How well do first-principles methods describe LiBa4Ga5Se12 (P-421c)?

Lattice constant a. Calculations give 13.73 Å with PBE0, 13.39 Å with DFT (LDA), 13.7 Å with r2SCANh, 13.75 Å with hybrid DFT (HSE06), 13.59 Å with PBE+D3, 13.72 Å with DFT (r2SCAN), 13.64 Å with r2SCAN+D4, 13.94 Å with BEEF-vdW, 14.18 Å with BLYP, 13.65 Å with vdW-DF3-opt2, 13.67 Å with AM05, 13.44 Å with HSE06+D3, 13.85 Å with DFT-PBE and 13.56 Å with DFT-PBEsol. Experiment gives 13.591 Å (93 K, diffraction).

Lattice constant c. Calculations give 6.56 Å with DFT (r2SCAN), 6.472 Å with DFT-PBEsol, 6.654 Å with revPBE, 6.531 Å with MS2, 6.505 Å with AM05, 6.532 Å with r2SCAN+D4, 6.651 Å with B3LYP, 6.547 Å with PBE0, 6.402 Å with DFT (LDA), 6.534 Å with hybrid DFT (HSE06), 6.583 Å with DFT-PBE, 6.629 Å with BEEF-vdW, 6.534 Å with rev-vdW-DF2 and 6.713 Å with BLYP. In the lab it is 6.515 Å (93 K, diffraction).

Volume. Calculations give 28.07 Å³/atom with PBE0, 28.68 Å³/atom with rVV10, 29.67 Å³/atom with B3LYP, 28.71 Å³/atom with DFT-PBE, 28.1 Å³/atom with hybrid DFT (HSE06), 28.05 Å³/atom with DFT (r2SCAN), 26.09 Å³/atom with DFT (LDA), 30.18 Å³/atom with RPBE, 28.16 Å³/atom with optB88-vdW, 27.06 Å³/atom with DFT-PBEsol, 27.47 Å³/atom with r2SCAN+D3, 27.62 Å³/atom with r2SCAN+D4, 29.26 Å³/atom with BEEF-vdW and 27.79 Å³/atom with r2SCAN0. In the lab it is 27.35 Å³/atom (93 K, diffraction).